Q: What does DFT-LDA give for hexagonal GdAgGe (space group P-62m)?
A: The unit cell dimension a is 7.003 Å and the c is 4.167 Å.
In experiments on it, a = 7.154, c = 4.237 Å (single crystal, single-crystal X-ray diffraction).

Q: What does GGA-PBE give for cubic PrFe4P12 (space group Im-3)?
A: The unit cell dimension a is 7.823 Å.
Experiment gives it a = 7.815 Å (X-ray diffraction).

Task: estimate the G0W0 from PBE result for CsYHgSe3 (space group Cmcm) (on the r2SCAN+rVV10 structure).
Answer: computed E_gap 2.6 eV
Measurements on it find a band gap of 2.54 eV (orthorhombic, single crystal, (001) face, measured on (001) crystal face).

Task: estimate the r²SCANh result for LiBa4Ga5Se12 (space group P-421c).
Answer: atomic volume 28 Å3/atom
In the lab, it shows a volume of 27.35 Å³/atom (93 K, diffraction).